Simulation summary

Formula & Functional & Remark & Fe spin moment [μ_B] & lab value \\
\hline
brunogeierite (Fe2GeO4) & PBE+D3 & D3 may have made this false & 3.37 & ordered moment 4.05 μB (for Fe, the largest amplitude of a modulated moment, at 1.8 K, by neutron diffraction, on a powder) \\